Calculated properties

We ran SCAN on NbMoNi3Al3 [No. 25] and found that its theoretical bandgap energy is 0.00 eV.
We ran rVV10 on C2H12B2N2 [No. 14] (at 6 GPa) and found that its theoretical bandgap energy is 6.05 eV.
We ran HSE06 on MnN2Se2 [No. 164] (+3% biaxial strain parallel to (0001), zero out-of-plane strain) and found that its theoretical bandgap energy is 0.21 eV.
We ran optB88-vdW on Sr4Li4AsPBi2 [No. 187] and found that its theoretical bandgap energy is 0.94 eV.
We ran HSE06 on YPd5Te [No. 123] and found that its theoretical bandgap energy is 0.00 eV.
We ran SOGGA11 on W5Ta4Co [No. 123] (lattice parameters set to Nb5Ta4Co values) and found that its theoretical bandgap energy is 0.00 eV.
When BaMgAg2Nb2O8 [No. 147] (lattice parameters set to BaMgAg2As2O8 values) is calculated with LDA, the theoretical bandgap energy is 2.55 eV.
We ran HSE06 on LiLa2AuO2S2 [No. 115] and found that its theoretical bandgap energy is 2.44 eV.
We ran HSE03 on MgSe2 [No. 194] and found that its theoretical bandgap energy is 0.00 eV.
We ran AM05 on PdGe [P63/mmc] and found that its theoretical bandgap energy is 0.00 eV.
When RbBrCl2 [No. 166] ((0001) plane strained biaxially by +1%) is calculated with HSE06, the theoretical bandgap energy is 3.78 eV.
We ran r²SCAN on Mg6GeO8 [No. 225] and found that its theoretical bandgap energy is 5.15 eV.
When C2H8AtN [No. 12] is calculated with ωB97X, the theoretical bandgap energy is 8.92 eV.
We ran PBEsol on Sc3Au2Al4 [No. 12] (lattice parameters set to Sc3Au2Ga4 values) and found that its theoretical bandgap energy is 0.00 eV.
We ran GW (G0W0@HSE06) on KYHfTiO6 [No. 216] (at 8 GPa) and found that its theoretical bandgap energy is 4.42 eV.
When a 2D sheet of ordered Hf0.8Zr0.2Se2 (in-plane strain: +1.5%, biaxial) is calculated with PBEsol, the theoretical bandgap energy is 0.59 eV.
When Ga3AlPAs3 [No. 156] ((10-10) plane strained biaxially by -1%) is calculated with GW (G0W0@PBEsol), the theoretical bandgap energy is 1.51 eV.
We ran HSE06 on EuLiTeF [No. 129] and found that its theoretical bandgap energy is 2.60 eV.
We ran EV93 on In3Al2P2As3 [Imm2] and found that its theoretical bandgap energy is 1.24 eV.
We ran GW (G0W0@r2SCAN) on C8H26Al2N4 [P-1] (at 3 GPa) and found that its theoretical bandgap energy is 6.17 eV.
When LiRhSe2 [No. 164] (at 4 GPa) is calculated with r2SCAN+rVV10, the theoretical bandgap energy is 0.57 eV.
When GeSn8C [No. 160] (at 0.5 GPa) is calculated with PBEsol, the theoretical bandgap energy is 0.00 eV.
We ran HSE06 on Hf5Os4Co [No. 123] ((001) plane strained biaxially by +3%) and found that its theoretical bandgap energy is 0.00 eV.
We ran PBEsol on Zn2GaMg [No. 51] and found that its theoretical bandgap energy is 0.00 eV.
We ran TM on SnSe2 [No. 14] and found that its theoretical bandgap energy is 1.61 eV. As measured, SnSe2 (P-3m1) has a band gap of 1.02 eV.
When ordered In0.75Al0.25P [No. 166] (+3% strain applied along the [0001] axis) is calculated with PBEsol, the theoretical bandgap energy is 0.00 eV. When In0.75Al0.25P (alloy, P63mc) is measured, the band gap is 2.05 eV (nanostructure, 300 K, cathodoluminescence).
We ran sX-LDA on LaLuCu2O6 [No. 155] (at 12 GPa) and found that its theoretical bandgap energy is 0.00 eV.
When SiCl4 [No. 217] is calculated with HSE06+D3, the theoretical bandgap energy is 7.23 eV.
We ran DSH on ordered Ba0.5Sr0.5O [No. 164] and found that its theoretical bandgap energy is 5.45 eV.
When Hf2Zr3N4 [No. 164] (at 3 GPa) is calculated with r²SCAN, the theoretical bandgap energy is 0.00 eV.
We ran HSE06 on Ba2Cd2Sb2O [I4/mmm] and found that its theoretical bandgap energy is 0.00 eV.
We ran PBEsol+D3 on KHg2F5 [Immm] and found that its theoretical bandgap energy is 1.61 eV.